Calculations on monoclinic MgSiO3 (magnesium metasilicate) [C2/m] with DFT-PBEsol yield a calculated lowest direct bandgap of 4.602 eV. As measured, MgSiO3 (enstatite, Pbca) has a band gap of 8.8 eV (300 K, normal-incidence specular reflectance).

Calculations on monoclinic Sc4AlGaN6(010) [C2/m] (film 9.2 angstroms in thickness) with DFT-r2SCAN yield a calculated lowest direct bandgap of 1.401 eV.

With DFT-HSE06, we obtain for the (11-20) surface of SnGe2SeTe2 [P3m1] (8.5 Å film) a calculated lowest direct bandgap of 1.229 eV.

With DFT-PBE, we obtain for trigonal ScAl2N3(10-10) [P-3m1] (film 9.1 angstroms in thickness) a calculated lowest direct bandgap of 1.458 eV.

Calculations on a sheet of monoclinic ZrSn2PtSe8 [P2/m] (2-layer slab) with DFT-PBEsol yield a calculated lowest direct bandgap of 0.416 eV.

With DFT-r2SCAN, we obtain for trigonal MgZnSSe [P3m1] a calculated lowest direct bandgap of 2.326 eV.

With HSE06@PBE, we obtain for monoclinic gallia(100) (film 6.0 angstroms in thickness) a calculated lowest direct bandgap of 3.939 eV. As measured, bulk Ga2O3 (β, monoclinic, C2/m) has a smallest direct gap of 4.76 eV.

Calculations on a sheet of Ge2SiH (with Cl for the outermost H) with DFT-HSE06 yield a calculated lowest direct bandgap of 1.472 eV.

Calculations on hexagonal RbZnBr3(10-10) [P63/mmc] (film 19.1 angstroms in thickness) with DFT-PBEsol yield a calculated lowest direct bandgap of 3.180 eV.

Calculations on PbF4 [I4/mmm] with r2SCAN+rVV10 yield a calculated lowest direct bandgap of 2.710 eV.

Calculations on rhombohedral In2TeSe [R3m] with r2SCAN+D3(BJ) yield a calculated lowest direct bandgap of 0.588 eV.

Calculations on β-GaAlO3(001) (film 22.2 angstroms in thickness) with HSE06@PBE yield a calculated lowest direct bandgap of 3.758 eV. Measurements on GaAlO3 (alloy, R-3c) find a band gap of 6.45 eV (film, XPS energy-loss onset).

With HSE06@PBE, we obtain for the (010) surface of SiO2 [Pna21] (14.1 Å film) a calculated lowest direct bandgap of 5.742 eV. In the lab, bulk SiO2 (P42/mnm) shows an optical gap of 8.75 eV (single crystal, 290 K, optical absorption threshold).

With DFT-PBE, we obtain for monoclinic CaV2O6 (calcium metavanadate) [C2/m] a calculated lowest direct bandgap of 2.814 eV.

Calculations on trigonal HfSiC2 [P3m1] with HSE06@PBE yield a calculated lowest direct bandgap of 2.026 eV.

With PW91, we obtain for a (010) film of InGaAlAs3 (~10 Å thick ({100} of the parent tetragonal lattice), outermost As replaced by P) a calculated lowest direct bandgap of 0.934 eV.